Crystal & Symmetry & Case & Method & Remark & Work function φ [eV] & observed \\
\hline
Bi2 Pt1 Se1 & #166 & (11$\bar{2}$0) surface plane, 7.9 Å thick & r²SCAN+SOC & - & 4.43 & - \\
Nb3 V1 & #225 & (110) surface plane, 6.8 Å thick & optB88-vdW & - & 4.29 & - \\
Cu2 Li1 P2 Y1 & #164 & (10$\bar{1}$0) surface plane, 10.2 Å thick & r²SCAN+rVV10 & - & 4.61 & - \\
Mn2AlO6 & P-31m & (10-10) surface, 16.3 Å film & DFT (PBEsol) & - & 6.04 & - \\
Ta4Rh5 & I4/mmm & (100) surface, 4.2 Å film & DFT (r2SCAN) & - & 4.46 & - \\
ordered InAs$_{0.4}$Sb$_{0.6}$ & #12 & (100) surface plane, 11.9 Å thick & hybrid DFT (HSE06) & - & 4.39 & - \\
Ca2 Cu2 Ga1 & - & (100) film, approximately 8 Å thick, with Mg on the outermost Ca sites & AM05 & - & 3.87 & - \\
Au1 Ba6 Pt2 & #162 & (10$\bar{1}$0) surface plane, 6.8 Å thick & hybrid DFT (HSE06) & - & 2.21 & - \\
Cr4 Ru1 & #87 & (100) surface plane, 9.6 Å thick & hybrid DFT (HSE06) & - & 4.24 & - \\
Ge2 Hf3 & #127 & (101) surface plane, 4.9 Å thick & DFT (PBEsol) & - & 4.19 & - \\
Cl2 O2 Os1 & - & sheet & DFT (r2SCAN) & - & 7.28 & - \\
F4 Ir1 O2 Rb2 & #12 & (110) surface plane, 10.3 Å thick & DFT (PBEsol) & - & 4.05 & - \\
O2 Sn1 V1 & #166 & (11$\bar{2}$0) surface plane, 6.1 Å thick & hybrid DFT (HSE06) & doubtful & 4.07 & - \\
Co1 Rh1 & #141 & (100) surface plane, 7.2 Å thick & DFT (r2SCAN) & doubtful & 4.54 & - \\
WPd2Ag & P4/mmm & (110) surface, 3.9 Å film & hybrid DFT (HSE06) & - & 4.57 & - \\
Au2 In1 Pd1 & #119 & (100) surface plane, 4.1 Å thick & hybrid DFT (HSE06) & - & 4.66 & - \\
Nb1 Te2 & #194 & sheet, N = 3 layers & DFT (LDA) & - & 4.84 & - \\
cubic TaC & - & (001) surface plane, 11.1 Å thick & rev-vdW-DF2 & - & 3.94 & work function 4.3 eV ((001) face, experiment quoted from Aizawa) \\
Mo9 Ta2 & #2 & (001) surface plane, 13.6 Å thick & hybrid DFT (HSE06) & - & 3.74 & - \\
Si2GeSn & P2/m & (100) surface, 13.3 Å film, hydrogen-capped & DFT (PBEsol) & - & 4.12 & - \\
YScAs & P4/nmm & (101) surface, 10.8 Å film & DFT (r2SCAN) & - & 2.84 & - \\
Al1 Mg1 Nb1 Ru1 & #216 & (110) surface plane, 17.7 Å thick & DFT (PBEsol) & - & 4.21 & - \\
Ni4 P2 Ta1 & #136 & (001) surface plane, 7.0 Å thick & r²SCAN+rVV10 & - & 4.86 & - \\
Co1 Cu5 Sn6 & #148 & (11$\bar{2}$0) surface plane, 3.5 Å thick & DFT (LDA) & - & 4.61 & - \\
Ge1 Ru5 Ti4 & #123 & (101) surface plane, 9.0 Å thick & DFT (PBEsol) & - & 3.75 & - \\
VPt3Zn2 & P4/mmm & (110) surface, 7.8 Å film & r²SCAN+SOC & - & 4.83 & - \\
Al3 Ca3 Ir1 Si2 & - & (10-10) film, ≈12-Å-thick layer with the outermost Ca substituted by Mg, indices in the ordered crystal's lattice basis & DFT (r2SCAN) & - & 4.07 & - \\
CrN & I4/m & (101) surface, 8.5 Å film & DFT (PBEsol) & - & 4.19 & - \\
Sr2 Zn3 & #64 & (110) surface plane, 7.4 Å thick & hybrid DFT (HSE06) & - & 2.67 & - \\
Cu4 Pd5 & #139 & (101) surface plane, 10.1 Å thick & WC & - & 4.82 & - \\
LaRuNAs & P4/nmm & (100) surface, 8.1 Å film & DFT (r2SCAN) & - & 3.17 & - \\
Au1 Ca4 Pd2 & #166 & (10$\bar{1}$1) surface plane, 12.7 Å thick & vdW-DF3-opt1 & - & 2.91 & - \\